DFT results

Formula & Space group & Case & expt. & Method & Remark & Computed E_gap [eV] \\
\hline
HfO2 & Pbcn & - & HfO2 (P21/c): band gap 5.9 eV & MS-PBEl & - & 4.99 \\
MgCdRh8Zn4Sn2 & I4/mmm & - & - & HISS & - & 0.00 \\
CsLaOTe & No. 160 & - & - & GGA-PBEsol & - & 0.71 \\
Ti5Al6 & No. 65 & - & - & r²SCAN & - & 0.00 \\
PbTi4O9 & C2 & - & - & evGW@r2SCAN & - & 5.80 \\
AlSr2NbO6 & No. 123 & - & - & AM05 & - & 0.40 \\
Sr2BO3Br & No. 150 & - & - & HSE & - & 3.99 \\
Ba4Ta2O9 & No. 176 & - & - & HSE & - & 5.66 \\
In2Ga2PSb3 & No. 115 & fixed In2Al2PSb3 cell & - & HSE & - & 0.37 \\
SrAuO2 & No. 12 & -0.5% axial strain in the [010] direction & - & HSE & doubtful: the k-points may have missed a band edge, or a crossing of bands & 3.06 \\
CsRb3Gd4S8 & R-3m & - & - & HSE12 & - & 3.24 \\
In4BaAs2 & No. 166 & fixed Li4BaAs2 cell & - & HSE & - & 0.00 \\